La3NiSiS7 [P1, triclinic]; r2SCAN; energy offset ΔE to the next same-spin valence band 0.01 eV
BiSb3Te6 [R-3m]; HSE06; calculated minimum direct energy gap 0.52 eV; calculated band gap including spin-orbit coupling 0.10 eV; calculated smallest same-k valence-to-conduction gap with SOC 0.10 eV [experimental value: BiSb3Te6 (alloy, R-3m): band gap = 0.17 eV (FTIR absorption edge)]
SrLa2Se3 [Immm, orthorhombic]; r²SCAN+rVV10; Vzz at the Sr nucleus -0.47 ×10²¹ V/m²; EFG asymmetry parameter η at the Sr site 0.70; magnitude of the Sr quadrupole coupling constant 3.49 MHz; highest nuclear quadrupole resonance frequency of strontium 0.558 MHz; Vzz at the La nucleus 0.75 ×10²¹ V/m²; EFG asymmetry parameter η at the La site 0.80
Sc4Pt [I4/m, tetragonal]; r2SCAN; average volume per atom 21.9 Å³ per atom
LiPuI3 [P21/m]; HSE06; calculated band gap 0.47 eV
Sc3Rh5B2 [P4/mbm, tetragonal]; r2SCAN; formation energy from the elements -0.94 eV per atom
Y2RuPt [P4/mmm, tetragonal]; r2SCAN; bulk modulus B 122 GPa
TiMnGe [P-62m, hexagonal]; r2SCAN; logarithmic volume derivative of the magnetic moment 1.17; bulk modulus B 114 GPa